Computed values

We ran r2SCAN on the Mg-Zr-Cd-Al compound MgZr6CdAl2 [Cmmm, orthorhombic] and found that its magnetic moment per atom is 0.00 Bohr magnetons per atom.

When actinium hafnium oxide (Ac2Hf3O9) [P-3c1, trigonal] is calculated with HSE06, the calculated energy gap is 5.59 eV.

We ran r2SCAN on barium hafnium tin oxide (Ba8HfSn7O24) [R-3m, rhombohedral] and found that its effective mass of electrons is 0.28 mₑ.

We ran DD-RSH-CAM with spin-orbit coupling on potassium gold sulfide (KAuS) [Cmcm, orthorhombic] and found that its calculated difference between the lowest direct and fundamental band gaps (E_dir − E_g) in DD-RSH-CAM is 0.17 eV.

When ZnGa2Se4 (zinc gallium selenide) [P21/m, monoclinic] is calculated with r2SCAN+rVV10, the magnetic moment per atom is 0.00 Bohr magnetons per atom.

When titanium tungsten phosphide (TiW3P4) [Pm, monoclinic] is calculated with r2SCAN, the atomic volume is 14.8 Å^3/atom.

We ran r2SCAN on Li2MgCd [F-43m] and found that its atomic volume is 19.2 Å^3/atom.

We ran r2SCAN with independent particles and G0W0's gap on AsO2 (arsenic dioxide) [C2/c, monoclinic] and found that its IPA optical dielectric constant is 4.53, its Abbe number is 33.0, its polarization anisotropy of the absorption onset is 0.45 eV and its optical absorption coefficient α at 230 nm is 22.86 per μm.

When lanthanum yttrium iodide (La6YI) [P-6m2, hexagonal] is calculated with r2SCAN+rVV10, the ΔH_f is -0.29 eV atom⁻¹.

When thallium copper oxide (TlCuO) [I-4m2, tetragonal] is calculated with r2SCAN, the atomic volume is 19.0 Å^3/atom.

We ran r2SCAN on MoO2F2 (molybdenum difluoride dioxide) [Cc, monoclinic] and found that its largest squared coupling factor of the thickness-shear mode is 35.1 %, its maximum e31,f is 0.51 C/m2 and its max. harvester FoM e31,f²/ε is 3.8 GPa.

When Cu3Au-type VPt3 is calculated with r2SCAN, the rms Fermi velocity is 3.62 10⁵ m/s and the ω_p↑² − ω_p↓² (↑ majority spin, ↓ minority spin) is 10.1 eV².

We ran phonons alone in r2SCAN, at 300 K on CrB-type niobium monoboride and found that its r2SCAN electron mean free path at 300 K is 16.2 nm.

When BeGeF4 [Pmn21, orthorhombic] is calculated with PBEsol, the volumetric mass density is 3.18 g/cm3.

When Lu2CdIn4Sn [I4/mmm] is calculated with r2SCAN+rVV10, the ħω_p (minimum over directions) is 5.17 eV, the plasma frequency maximized over polarization directions is 5.64 eV, the rms Fermi velocity is 7.85 10⁵ m/s, the ρ × λ is 14.6 10⁻¹⁶ Ω m², the ρ × λ (best axis) is 13.4 10⁻¹⁶ Ω m² and the product of bulk resistivity and mean free path along the least favourable axis is 15.3 10⁻¹⁶ Ω m².

We ran PBEsol with spin-orbit coupling on rock salt lanthanum phosphide (temperature: 300, doping: 20) and found that its n-type conductivity mass at 300 K and a doping level of 10²⁰ cm⁻³ is 0.20 mₑ and its conductivity effective mass at a hole concentration of 10²⁰ cm⁻³ and 300 K is 0.48 mₑ.

When yttrium indium phosphide (YInP2) [P3m1, trigonal] (gap: HSE06, wavelength: 589, thickness: 500) is calculated with an independent-particle absorption spectrum (r2SCAN+rVV10, shifted to HSE06's gap), the calculated absorption onset relative to the band gap is 0.37 eV, the polarization anisotropy of the absorption onset is 0.33 eV, the optical absorption coefficient α at 589 nm is 16.10 per μm, the theoretical maximum solar cell efficiency for a film 500 nm thick is 21.1 %, the index of refraction at 589 nm is 4.80 and the Δn(589 nm) is 0.504.

We ran r2SCAN+rVV10 on Ga3Sb2As [Cmc21, orthorhombic] and found that its m_h* along the heaviest direction is 0.66 mₑ, its separation ΔE between the top valence band and the next lower band at the hole band edge is 0.02 eV, its minimum energy separation to the next conduction band for states near the CBM is 0.03 eV, its smallest energy separation to the next band among states near the valence band maximum is 0.01 eV, its average effective mass of the heavier carrier is 0.45 mₑ and its contrast between electron and hole directions is 5.1.

As measured, Ni2In3 (P-3m1) has a volume of 17.65 Å³/atom (diffraction). When Ni2In3 [P-3m1] is calculated with r2SCAN, the atomic volume is 17.6 Å^3/atom.

When Mn2SnS4 [Cmmm] is calculated with HSE06, the calculated energy gap is 1.35 eV.

We ran r2SCAN+rVV10 on LaAgCdP2 [P3m1] and found that its ε_s is 23.7.

We ran r2SCAN on lutetium gallium telluride (LuGaTe2) [Fd-3m, cubic] and found that its magnetic moment per atom is 0.00 Bohr magnetons per atom.

We ran r2SCAN on Na2O (disodium oxide) [P42/mnm, tetragonal] and found that its magnetic moment per atom is 0.00 Bohr magnetons per atom.

When TlSnCl3 (thallium tin trichloride) [R3c, rhombohedral] is calculated with HSE06, the calculated lowest direct bandgap is 2.68 eV.